Calculated properties

InN ((0001) biaxial strain, ε = -0.8%) was studied in HSE06+D3(BJ), where its theoretical smallest direct gap equals 0.721 eV. In experiments on unstrained InN (P63mc), the band gap is 0.7 eV (300 K, direct).
GaAl2N3 (I4/mmm) (+2% uniaxial strain along [100]) was studied in revTPSS, where its theoretical smallest direct gap equals 3.220 eV. In the lab, GaAl2N3 (alloy, P63mc) shows a band gap of 4.87 eV (film, optical transmittance and reflectance).
Within HSE06@PBE, zinc-blende ZnO (under 2 GPa pressure) is found to have a theoretical smallest direct gap of 2.480 eV. In the lab, ZnO (zinc blende, F-43m) at ambient pressure shows a band gap of 3.27 eV.
Within HSE06@PBE, BeZnS$_{2}$ (R3m, #160) (under uniaxial strain of +1.5% in the [0001] direction, other dimensions fixed) is found to have a theoretical smallest direct gap of 4.383 eV.
Within AM05, wurtzite BP (P6$_{3}$mc, #186) is found to have a theoretical smallest direct gap of 2.666 eV. When BP (F-43m) is measured, the smallest direct gap is 4.25 eV (film, photo- and electroreflectance).
Within vdW-DF-C09, PbFCl-type SrFI is found to have a theoretical smallest direct gap of 4.240 eV.
Within GW (G0W0@PBE), NaNCSe (R3m, #160) is found to have a theoretical smallest direct gap of 5.738 eV.
LiO$_{3}$Br (R3m, #160) was studied in GW (G0W0@LDA), where its theoretical smallest direct gap equals 6.434 eV.
antifluorite Li$_{2}$Te (+2.4% strain applied along the [111] axis) was studied in GW (G0W0@PBE), where its theoretical smallest direct gap equals 4.508 eV.
Pb$_{2}$MgS$_{3}$ (P-3m1, #164) was studied in LDA, where its theoretical smallest direct gap equals 0.624 eV.
CaGaSiH (P3m1) was studied in HSE06, where its theoretical smallest direct gap equals 1.814 eV.
CaCN$_{2}$ (R-3m, #166) (under 2 GPa pressure) was studied in HSE06@PBE, where its theoretical smallest direct gap equals 5.715 eV.
half-Heusler HfPtGe (F-43m, #216) was studied in AM05, where its theoretical smallest direct gap equals 1.337 eV.
wurtzite ZnSe (P63mc) was studied in GW (G0W0@PBE), where its theoretical smallest direct gap equals 2.348 eV. In experiments on it, the band gap is 2.8 eV (wurtzite).
Within PBE+D2, 2H-CuAlO2 (P63/mmc) is found to have a theoretical smallest direct gap of 2.535 eV.
KAsF$_{6}$ (R-3m, #166) was studied in HSE06@PBE, where its theoretical smallest direct gap equals 7.451 eV.
zinc-blende CdTe (F-43m) (+2.4% biaxial strain in the (001) plane) was studied in PBE0, where its theoretical smallest direct gap equals 1.945 eV. Measurements on unstrained CdTe (F-43m) find a band gap of 1.5 eV (bulk).
Ba$_{2}$CuO$_{2}$Cl (R-3m, #166) (+1% strain applied along the [0001] axis) was studied in rVV10, where its theoretical smallest direct gap equals 2.272 eV.
Within PBE+D3(BJ), AlIn$_{2}$P$_{2}$As (I-4m2, #119) is found to have a theoretical smallest direct gap of 1.062 eV.
Within r2SCAN, fluorite-type SrF$_{2}$ ((110) biaxial strain, ε = -0.75%) is found to have a theoretical smallest direct gap of 7.752 eV.
Li2O (Fm-3m) was studied in LDA, where its theoretical smallest direct gap equals 5.514 eV.
Within r2SCAN, LiC (Immm, #71) (under 2 GPa pressure) is found to have a theoretical smallest direct gap of 3.820 eV.
Within HSE06@PBE, low quartz (SiO$_{2}$) (+3.6% strain applied along the [0001] axis) is found to have a theoretical smallest direct gap of 7.851 eV. As measured, unstrained SiO2 (P42/mnm) has an optical gap of 8.75 eV (single crystal, 290 K, optical absorption threshold).
Within GW (G0W0@PBE), zinc-blende ZnS (F-43m) (at 7.5 GPa) is found to have a theoretical smallest direct gap of 3.770 eV. In experiments on ZnS (β, F-43m) at ambient pressure, the band gap is 3.6 eV (0 K).
SnSi$_{5}$ (I-4m2, #119) ((001) biaxial strain, ε = +1.5%) was studied in B3LYP, where its theoretical smallest direct gap equals 1.541 eV.
Within HSE03, B20 FeSi (under 6 GPa pressure) (remark: doubtful: the step to a band edge, which was taken from another method's bands, may not hold here) is found to have a theoretical smallest direct gap of 1.169 eV. As measured, FeSi (cubic FeSi (B20), P213) at ambient pressure has a smallest direct gap of 0.07 eV (single crystal, 7 K, spectroscopic ellipsometry).
SiSn (P-6m2) (+2.25% biaxial strain in the (0001) plane, other dimensions held) was studied in HSE06 (remark: doubtful: the step to a band edge, which was taken from another method's bands, may not hold here), where its theoretical smallest direct gap equals 0.418 eV.
Within GW (G0W0@PBE), HfPtSi (F-43m) (+1.2% biaxial strain in the (001) plane) is found to have a theoretical smallest direct gap of 2.535 eV.
layered LiNbO$_{2}$ was studied in LAK, where its theoretical smallest direct gap equals 1.921 eV.
Within LDA, LiBaF$_{3}$ (Pm-3m, #221) (+2% strain applied along the [001] axis) is found to have a theoretical smallest direct gap of 6.483 eV. In the lab, unstrained LiBaF3 (Pm-3m) shows an optical gap of 10.08 eV (single crystal, VUV absorption edge).
GaAlAs$_{2}$ (P3m1, #156) (+1.2% strain applied along the [0001] axis) was studied in PBE0, where its theoretical smallest direct gap equals 2.180 eV.
In$_{2}$AlN$_{3}$ (P-3m1, #164) was studied in HSE06, where its theoretical smallest direct gap equals 2.333 eV.